Computed values

| formula | symmetry | system | functional | remark | result | measured |
|---|---|---|---|---|---|---|
| ordered W<sub>0.75</sub>Mo<sub>0.25</sub>S<sub>2</sub> | P-6m2 | - | r2SCAN+D3(BJ) | - | E<sub>form</sub> -1.02 eV/atom | - |
| PbHgSe2 | P3m1 | - | GLLB-SC | - | m<sub>h</sub>* (harmonic average over directions) 0.590 m_0 | - |
| arsenic triselenide | - | 2D slab, +1.6% biaxial strain in its plane | PBEsol | - | ionization potential 5.31 eV | - |
| Hf2WTiO8 | C2/m | +1.6% biaxial strain in the (010) plane | PET-MAD-S 1.6 (machine-learned potential) | - | V/N 12.0 Å³ per atom | - |
| BiSbS<sub>3</sub> | C2 | +1% biaxial strain in the (001) plane | optB88-vdW | - | calculated band gap E<sub>g</sub> 0.83 eV | - |
| SnGeO<sub>3</sub> | C2/m | -1.5% biaxial strain in the (001) plane | r2SCAN+D3(BJ) | - | longest Sn bond length in the first coordination shell 2.129 Å | - |
| potassium aluminum ruthenium oxide KAlRu<sub>2</sub>O<sub>6</sub> | Imm2 | -0.5% biaxial strain in the (001) plane | r2SCAN | - | calculated band gap E<sub>g</sub> 0.00 eV | - |
| tin ruthenium tantalum oxide Sn<sub>2</sub>RuTaO<sub>6</sub> | Pmm2 | - | MACE-MPA-0 (machine-learned potential) | - | E<sub>form</sub> -1.71 eV/atom | - |
| K2PtH6 | Fm-3m | - | PET-OMat-S (machine-learned potential) | - | E<sub>form</sub> -0.43 eV/atom | - |
| intermetallic NbPtNi | Imm2 | - | LDA | - | E<sub>form</sub> -0.53 eV/atom | - |
| Ni3CuAl2 | P-6m2 | - | PBE | - | calculated band gap E<sub>g</sub> 0.00 eV | - |
| cesium hexabromoselenate | Fm-3m | - | PBEsol | - | static dielectric constant ε<sub>0</sub> 8.1 | - |
| BiSbSeTe<sub>2</sub> | Cm | - | PW91 | doubtful: it includes the strain energy of another functional's geometry | E<sub>form</sub> -0.20 eV/atom | - |
| ordered Mg<sub>0.5</sub>Zn<sub>0.5</sub>O | P4/mmm | +1.5% uniaxial strain along [110] | PBEsol | - | energy relative to the unstrained structure 1.184 meV per atom; longitudinal stress in uniaxial tension (+) or compression (−) 2.743 GPa | - |
| ordered LiBr<sub>0.5</sub>Cl<sub>0.5</sub> | P4/mmm | - | HSE06@PBE | - | calculated band gap E<sub>g</sub> 6.82 eV | - |
| ordered CdS<sub>0.5</sub>Se<sub>0.5</sub> | P-4m2 | - | MACE-MPA-0 (machine-learned potential) | without LO-TO splitting | top zone-centre optical mode 227 cm^-1 | - |
| rubidium graphite | P6/mmm | -2% biaxial strain in the (0001) plane | r2SCAN+D4 | - | density of electronic states g(E) within roughly 0.2 eV on either side of the Fermi level 0.219 states/eV per atom | - |
| MnTe | - | sheet, on the lattice of CuTe | PBE | - | work function Φ 4.22 eV | - |
| potassium copper titanium nitride (KCuTiN2) | P-4m2, tetragonal | - | PBEsol | - | V/N 15.5 Å³ per atom | - |
| CaCo4O8 | R-3m | -1% uniaxial strain along [0001] | PET-OMat-S (machine-learned potential) | - | V/N 11.6 Å³ per atom | - |
| Ge2MoCrSe6 | - | sheet | PBE | not the ground state | electron affinity χ 5.00 eV | - |
| intermetallic YScAuGa | P-43m | - | TPSS | - | calculated band gap E<sub>g</sub> 0.00 eV | - |
| barium scandium tantalum oxide Ba<sub>2</sub>ScTaO<sub>6</sub> | P4/mmm | +1.5% uniaxial strain along [100] | HSE06 | - | calculated band gap E<sub>g</sub> 2.37 eV | unstrained Ba2ScTaO6 (Fm-3m): band gap = 4.66 eV (powder, diffuse reflectance) |
| PtSeTe | - | 2D slab | PBEsol | doubtful | electron affinity χ 4.62 eV | - |